| formula | symmetry | system | theory | volume [Å³/atom] | experimental value |
|---|---|---|---|---|---|
| Au1 Cu1 I2 | #122 | - | r2SCAN+rVV10 | 29.6 | - |
| InS (indium monosulfide) | #61 | - | r²SCAN | 26.0 | InS (Pnnm): volume 23.29 Å³/atom (diffraction) |
| SeO2 (selenium dioxide) | #26 | - | r²SCAN | 16.5 | SeO2 (P42/mbc): volume 14.58 Å³/atom (139 K, diffraction) |
| half-Heusler ScPtSb | #216 | - | r²SCAN | 21.4 | - |
| Ge1 H1 In1 Se4 | #3 | - | r2SCAN+rVV10 | 25.1 | - |
| NpB2C | R-3m | - | r²SCAN | 11.4 | - |
| Mo1 O5 Ra2 | #33 | - | HSE06 | 16.9 | - |
| As1 Ga1 Te2 Zr2 | #115 | - | r²SCAN | 23.7 | - |
| Be1 Cu1 Pd2 | #225 | - | GGA-PBEsol | 12.1 | - |
| Li15Ge4 | I-43d | - | r²SCAN | 16.0 | - |
| BN | R3m | - | optB86b-vdW | 8.9 | BN (F-43m): volume 5.91 Å³/atom (diffraction) |
| Cs3PO4 | Pnma | no spin | r²SCAN | 22.1 | - |
| RbF3 | Ibam | - | r2SCAN+rVV10 | 17.1 | - |
| Al2 Ga1 Ge3 | #10 | - | r²SCAN | 17.6 | - |
| I4 La2 O2 Zn1 | #115 | - | r2SCAN+D4 | 30.1 | - |
| ordered K0.2Na0.8Cl | #166 | - | r2SCAN+rVV10 | 23.1 | - |
| TlMo3Se3 | P63/m | - | r2SCAN+rVV10 | 22.4 | - |
| Rb3BP2 | P42/mnm | - | r2SCAN+rVV10 | 34.6 | Rb3BP2 (C2/c): volume 32.33 Å³/atom (diffraction) |
| Ge1 Se1 Te3 Zr1 | #36 | - | r2SCAN+rVV10 | 29.2 | - |
| As2 Ba3 O2 Zn2 | #166 | - | r²SCAN | 23.5 | - |
| Li2 P2 Re1 Ru1 | #115 | - | r²SCAN | 15.3 | - |
| P1 Si1 Sn1 | #164 | - | optB86b-vdW | 22.7 | - |
| C5 Y3 | #65 | - | r²SCAN | 13.5 | - |
| Br8 Ca1 Pb3 | #215 | - | r2SCAN+rVV10 | 32.2 | - |
| Li1 S1 Si6 | #166 | - | r²SCAN | 19.5 | - |
| In5 Li1 Mg1 | #123 | - | r²SCAN | 23.8 | - |
| Cs2 S3 Sn2 | #199 | - | r2SCAN+rVV10 | 39.3 | - |
| ordered PtGa0.5Al1.5 | #224 | - | r2SCAN+rVV10 | 17.1 | - |
| RbHSeO3 | P-1 | - | r²SCAN | 15.7 | - |
| Bi1 La1 Li1 Sb1 | #129 | - | r2SCAN+rVV10 | 27.4 | - |
| LiBH4 (lithium borohydride) | #186 | - | r²SCAN | 7.9 | - |
| Bi2 In1 La1 | #63 | - | r²SCAN | 33.1 | - |